Computed values

Ag1 Au2 O4 [I4$_{1}$/a, #88] | r2SCAN meta-GGA | incompressibility: 109 GPa
Mg1 Rh2 Sn1 [Fm$\bar{3}$m, #225] | r2SCAN meta-GGA | incompressibility: 166 GPa
PbMo$_{6}$Se$_{8}$ Chevrel phase | r2SCAN meta-GGA | incompressibility: 63 GPa
La2 S5 Sn1 Zn1 [Cmc2$_{1}$, #36] | r2SCAN meta-GGA | incompressibility: 66 GPa
Al3 La9 O2 [P$\bar{3}$m1, #164] | r2SCAN meta-GGA | incompressibility: 50 GPa
As1 Dy1 O1 Ru1 [P4/nmm, #129] | r2SCAN meta-GGA | incompressibility: 117 GPa
magnesium iodate (Mg(IO$_{3}$)$_{2}$) [P2$_{1}$, #4] | r2SCAN meta-GGA | incompressibility: 34 GPa [experimental value: bulk modulus 22.2 GPa (powder, high-pressure XRD)]
La2PdGe [P21/m] | r2SCAN meta-GGA | incompressibility: 64 GPa
manganese monogermanide (MnGe) [P6$_{3}$/mmc, #194] | r2SCAN meta-GGA | incompressibility: 93 GPa [experimental value: MnGe (cubic B20, P213): bulk modulus 106 GPa (powder, neutron diffraction under pressure)]
Ca2LaS3 [Immm] | r2SCAN meta-GGA | incompressibility: 68 GPa
Ag1 Au4 Cu1 Zn2 [R$\bar{3}$m, #166] | r2SCAN meta-GGA | incompressibility: 135 GPa
Zr2NbIn [P4/mmm] | r2SCAN meta-GGA | incompressibility: 109 GPa